{"formula": "Ba2CN2Br2", "sg": "C2/m", "xc": "PET-MAD-S 1.6+D3(BJ) (machine-learned potential)", "G_VRH [GPa]": 11.72, "Young's modulus E in the Hill approximation [GPa]": 31.73, "isotropic Poisson ratio (VRH)": 0.353, "longitudinal acoustic velocity (polycrystalline average) [km s⁻¹]": 3.478, "transverse elastic wave velocity in the polycrystal [km s⁻¹]": 1.656, "θ_D from the mean sound velocity [K]": 186.4}
{"formula": "LiZrIrPb", "sg": "F-43m", "xc": "PET-MAD-S 1.6 (machine-learned potential)", "wavenumber of the lowest-lying optical phonon at the Brillouin zone centre (negative if imaginary) [cm⁻¹]": 122.7}
{"formula": "Sr2PdSe", "sg": "R-3m", "xc": "MACE-MPA-0 (machine-learned potential)", "G_VRH [GPa]": 19.29, "Young's modulus E in the Hill approximation [GPa]": 48.60, "elastic modulus C11 [GPa]": 58.55, "elastic modulus C12 [GPa]": 18.19, "elastic modulus C13 [GPa]": 23.66, "elastic modulus C33 [GPa]": 55.46}
{"formula": "Pd4Te7Se", "sg": "P3m1", "xc": "r²SCAN", "density of states N(E) averaged over approximately E_F ± 0.4 eV [states/eV per atom]": 0.449, "highest Γ-point phonon frequency of the simulation cell [cm⁻¹]": 184.6, "alloy formation enthalpy from the P-3m1 parent compounds PdTe2 and PdSe2 [meV per atom]": 3.568}
{"formula": "BaAuAs", "sg": "P-6m2", "xc": "PET-OMat-S (machine-learned potential)", "incompressibility [GPa]": 53}
{"formula": "L10 VIr", "sg": "P4/mmm", "case": "shear strain of +1.8% between the [110] and [001] directions", "xc": "MACE-MPA-0 (machine-learned potential)", "remark": "without LO-TO splitting", "highest phonon wavenumber at q = 0 (without LO–TO splitting) [cm⁻¹]": 219}
{"formula": "orthorhombic strontium zirconium trioxide", "sg": "Pnma", "xc": "HSE06+BSE", "binding energy of the lowest zero-momentum exciton [eV]": 0.633, "refractive index at λ = 589 nm from the Bethe–Salpeter equation": 2.101}
{"formula": "8H-zinc monosulfide", "case": "ε_biax = -2.4% in the (10-10) plane", "expt.": "unstrained ZnS (8H, P63mc): band gap 3.83 eV", "xc": "TASK", "calculated minimum direct band gap [eV]": 3.829}
{"formula": "ordered Sc0.5Al0.5N", "sg": "P3m1", "case": "ε_biax = +1% in the (11-20) plane", "xc": "RS-DDH", "calculated minimum direct band gap [eV]": 4.537}
{"formula": "Zn2GeSiP4", "sg": "I-4", "xc": "PET-OMAD-S+D3(BJ) (machine-learned potential)", "wavenumber of the lowest-lying optical phonon at the Brillouin zone centre (negative if imaginary) [cm⁻¹]": 95.07, "orientation-averaged phonon thermal conductivity at 300 K [W/(m K)]": 35.29, "κ_lat ⊥ c at 300 K [W/(m K)]": 35.91, "lattice thermal conductivity parallel to c (300 K) [W/(m K)]": 34.05, "direction-averaged lattice contribution to the thermal conductivity at 300 K with every element isotopically pure [W/(m K)]": 37.61}
{"formula": "Hf3Si", "sg": "Pm-3m", "case": "with the lattice vectors of Ti3Si", "xc": "rSCAN", "density of states N(E) averaged over approximately E_F ± 0.2 eV [states/eV per atom]": 0.743, "avg. Fermi velocity v_F [10⁵ m/s]": 4.674}
{"formula": "Cu2TlAlSe4", "sg": "I-4", "xc": "HSE06", "electron effective mass [mₑ]": 0.10}
{"formula": "HfTiP", "sg": "P-62m", "xc": "HSE12", "density of states N(E) averaged over approximately E_F ± 0.2 eV [states/eV per atom]": 0.390}
{"formula": "TiAlCu2", "sg": "P4/nmm", "xc": "MACE-MPA-0 (machine-learned potential)", "G_VRH [GPa]": 49.33, "Young's modulus E in the Hill approximation [GPa]": 131.6, "elastic modulus C11 [GPa]": 161.3, "elastic modulus C12 [GPa]": 106.2, "elastic modulus C13 [GPa]": 123.6, "elastic modulus C33 [GPa]": 159.4}
{"formula": "SiO2", "sg": "P21/c", "expt.": "SiO2 (P42/mnm): optical gap 8.75 eV (single crystal, 290 K, optical absorption threshold)", "xc": "DD-r2SCANH", "calculated minimum direct band gap [eV]": 10.46}
{"formula": "ordered MgSe0.5Te0.5", "sg": "R-3m", "xc": "HSE06", "calculated band gap [eV]": 1.14}